First-principles data

NaLa2IrO6 (P21/c), neutral Li interstitial, 40-atom cell; HISS; computed maximum gap around the Fermi energy: 1.302 eV; computed energy separation between the highest filled and lowest empty states: 1.262 eV; net spin magnetization integrated over the cell: 7 μB; largest single-site spin moment (m_max): 1.129 μB
cubic ZnS, Zn-site Nb (Nb_Zn), sublattice concentration 1/16; TASK; computed maximum gap around the Fermi energy: 2.441 eV; computed energy separation between the highest filled and lowest empty states: 0.000 eV [expt.: undoped ZnS (zincblende, F-43m): band gap = 3.7 eV (300 K)]
CuBC4N4 (P-43m); optB88-vdW; computed maximum gap around the Fermi energy: 3.409 eV; computed energy separation between the highest filled and lowest empty states: 3.409 eV
LuLiRb2Cl6 (Fm-3m), Cl-site Se (Se_Cl), dopant: Se, 16.7%; DFT (LDA); computed maximum gap around the Fermi energy: 3.327 eV; computed energy separation between the highest filled and lowest empty states: 0.000 eV
BiCrF6 (R-3), neutral Bi-on-Cr antisite, 32-atom cell; hybrid DFT (HSE06); computed maximum gap around the Fermi energy: 5.065 eV; computed energy separation between the highest filled and lowest empty states: 5.065 eV; net spin magnetization integrated over the cell: 9 μB; largest single-site spin moment (m_max): 2.574 μB
scheelite-type YVO4 (I41/a), H substituting for O, 12.5% H; hybrid DFT (HSE06); computed maximum gap around the Fermi energy: 2.762 eV; computed energy separation between the highest filled and lowest empty states: 2.762 eV; net spin magnetization integrated over the cell: 1 μB; largest single-site spin moment (m_max): 0.783 μB [expt.: undoped YVO4 (I41/amd): band gap = 3.78 eV (optical absorption)]
BaTiO3 (C2221), Sb substituting for Ti (site 2 of 2), 1 in 6; vdW-DF-C09; computed maximum gap around the Fermi energy: 2.150 eV; computed energy separation between the highest filled and lowest empty states: 0.000 eV [expt.: undoped BaTiO3 (perovskite, P4mm): band gap = 3.3 eV (approximate)]
Cs2TlRhCl6 (Fm-3m), Te substituting for Cl, 1 in 24; DFT (r2SCAN); computed maximum gap around the Fermi energy: 0.481 eV; computed energy separation between the highest filled and lowest empty states: 0.481 eV
stannite ZnCu2GeS4 (I-42m); LDA+U; computed maximum gap around the Fermi energy: 0.728 eV; computed energy separation between the highest filled and lowest empty states: 0.728 eV [expt.: band gap = 2.25 eV (stannite, 300 K, direct)]
Zn3Hg3CdTe7 (R3m); CAM-B3LYP; computed maximum gap around the Fermi energy: 2.950 eV; computed energy separation between the highest filled and lowest empty states: 2.950 eV
GaAl2BN4 (I-4), Zn substituting for Ga, 1 in 5; DFT (PBEsol) (remark: doubtful: the moment doesn't fit the electron count, so bands are partly filled on this k-mesh); computed maximum gap around the Fermi energy: 2.955 eV; computed energy separation between the highest filled and lowest empty states: 0.000 eV
Cu2Sr5O8 (I4/mmm), Sr-site Ba (Ba_Sr) (site 2 of 2), sublattice concentration 1/15; hybrid DFT (HSE06); computed maximum gap around the Fermi energy: 2.088 eV; computed energy separation between the highest filled and lowest empty states: 2.088 eV
ordered YSc1.5In1.5N4 (C2/m), N-site P (P_N) (site 3 of 5), sublattice concentration 1/16; r2SCAN0; computed maximum gap around the Fermi energy: 2.815 eV; computed energy separation between the highest filled and lowest empty states: 2.815 eV
Hg2Zn3Te5 (Cm), Al substituting for Hg (site 1 of 2), 1 in 6; hybrid DFT (HSE06); computed maximum gap around the Fermi energy: 1.179 eV; computed energy separation between the highest filled and lowest empty states: 0.000 eV
Sn2Sb2Te5 (P-3m1); DFT (r2SCAN); computed maximum gap around the Fermi energy: 0.368 eV; computed energy separation between the highest filled and lowest empty states: 0.368 eV
In3Ga2P4Sb (P1), neutral Ga-on-In antisite (site 1 of 3), 40-atom cell; mBEEF; computed maximum gap around the Fermi energy: 0.696 eV; computed energy separation between the highest filled and lowest empty states: 0.696 eV
NiAs-type MgSe, neutral interstitial Se (Se_i), calculated in a cell of 36 atoms; hybrid DFT (HSE06); computed maximum gap around the Fermi energy: 3.233 eV; computed energy separation between the highest filled and lowest empty states: 3.233 eV [expt.: undoped MgSe (zinc blende, F-43m): band gap = 4.05 eV (300 K)]
K2Sb2SeTe3 (P1); DFT (r2SCAN); computed maximum gap around the Fermi energy: 1.209 eV; computed energy separation between the highest filled and lowest empty states: 1.209 eV
calcium titanate-type Al2MgO4, Al-site Na (Na_Al), sublattice concentration 1/12; hybrid DFT (HSE06); computed maximum gap around the Fermi energy: 5.577 eV; computed energy separation between the highest filled and lowest empty states: 0.969 eV; net spin magnetization integrated over the cell: 2 μB; largest single-site spin moment (m_max): 0.610 μB
hexagonal ZnTe (P6_3mc); M08-SO; computed maximum gap around the Fermi energy: 4.041 eV; computed energy separation between the highest filled and lowest empty states: 4.041 eV [expt.: ZnTe (P63mc): band gap = 2.3 eV (nanostructure, micro-photoluminescence of single nanowires at room temperature)]
tetragonal zircon VBiO4, Bi-site Y (Y_Bi), sublattice concentration 1/6; rMS-RPBEl; computed maximum gap around the Fermi energy: 2.707 eV; computed energy separation between the highest filled and lowest empty states: 2.707 eV
Ba3SSe2 (C2/c), neutral interstitial Se (Se_i), calculated in a cell of 36 atoms; DFT (LDA); computed maximum gap around the Fermi energy: 2.025 eV; computed energy separation between the highest filled and lowest empty states: 2.025 eV
CdZn3S4 (P-4m2), As substituting for S (next to 2 Cd and 2 Zn), 12.5% As; hybrid DFT (HSE06) (remark: doubtful); computed maximum gap around the Fermi energy: 1.692 eV; net spin magnetization integrated over the cell: 0.333 μB; largest single-site spin moment (m_max): 0.109 μB [expt.: Cd0.25Zn0.75S (alloy, P63mc): band gap = 3.2 eV (film, optical absorption)]
HgAgSI (Pmma); mBJ; computed maximum gap around the Fermi energy: 2.109 eV; computed energy separation between the highest filled and lowest empty states: 2.109 eV